DFT results

Experiment gives unstrained MgGeO3 (Pbca) an optical gap of 5.68 eV (polycrystal, 295 K, diffuse reflectance). When ilmenite-type magnesium metagermanate ((10-10) biaxial strain, ε_∥ = +3%, ε_⊥ = 0) is calculated with HSE, the computed E_gap is 5.3 eV.